Simulation summary

HSE06 gives ordered ZnSe0.25S0.75 [P-43m, #215] a net magnetic moment of 0.00 μB/atom.
G0W0 from r²SCAN predicts that wulfenite (lead(II) molybdate) (start: r²SCAN) has a least direct gap by G0W0 from r2SCAN of 4.51 eV and an excess of the least direct gap over the band gap by G0W0 from r2SCAN of 0.11 eV.
r2SCAN predicts that ordered Cu2Cd0.5Zn0.5SnS4 [P-42m, #111] has a lattice thermal conductivity in its best direction at 300 K by the Boltzmann equation in r2SCAN of 7.42 W/(m K), a mean lattice thermal conductivity with one isotope of each element at 300 K by the Boltzmann equation in r2SCAN of 7.04 W/(m K), a share of the heat-carrying phonons' scattering that is by four-phonon collisions at 300 K by the Boltzmann equation in r2SCAN of 18.9 %, a free path beyond which half of the heat is carried at 300 K by the Boltzmann equation in r2SCAN of 177.0 nm, a lattice thermal conductivity along a at 300 K by the Boltzmann equation in r2SCAN of 7.42 W/(m K) and a lattice thermal conductivity along b at 300 K by the Boltzmann equation in r2SCAN of 7.42 W/(m K).
r2SCAN predicts that a (10-2) slab of Al2Fe3Si3 [P-1, #2] (ISPIN = 1) has a surface energy of 2.10 J/m2.
r2SCAN gives Ti3Ge2 [P4/mbm, #127] a shear modulus of 92 GPa and a Young's modulus of 225 GPa.
HSE06 gives InLiNa2P2 [Ibam, #72] an electronic permittivity of 6.89, a lowest optical vibration at Γ of 59 cm⁻¹ and a highest vibration at Γ, with the longitudinal shift of 415 cm⁻¹.
r2SCAN predicts that a (221) slab of L12 Ga3Sc has a work function of 4.03 eV.
HSE06 gives ordered RaZr0.25Ti0.75O3 [I4mm, #107] a volume of 14.0 Å³/atom.
phonons at Γ and the response to a field (r²SCAN) gives cuprous sulfide [P4_32_12, #96] a static permittivity, as AMSET was given it of 14.3 and a polar phonon's effective energy of 26 meV.
r2SCAN gives ordered BaHf0.5Ti0.5O3 [P4/mmm, #123] a net magnetic moment of 0.00 μB/atom.
r2SCAN gives Heusler InTiAu2 a volume of 18.1 Å³/atom. Measurements on InTiAu2 (Fm-3m) find a volume of 17.38 Å³/atom (diffraction).
r²SCAN+U gives FeCuAg2O4 [P2/m, #10] a formation energy of -0.82 eV/atom.
r2SCAN gives wurtzite-stannite ZnAg2GeS4 (remark: without LO-TO splitting) a highest zone-center phonon frequency of 391 cm-1.
HSE06 gives Fe2O5Te [P2_1/c, #14] a free path beyond which half of the heat is carried at 300 K by the Boltzmann equation in HSE06 of 53.2 nm and a share of the heat-carrying phonons' scattering that is by four-phonon collisions at 300 K by the Boltzmann equation in HSE06 of 4.5 %.
r2SCAN gives the (100) surface of Mn3Ga2Al [Cmmm] a surface energy of 1.48 J/m2.
HSE06 gives GdTlK2I6 [P2_1/c, #14] a calculated band gap of 3.44 eV.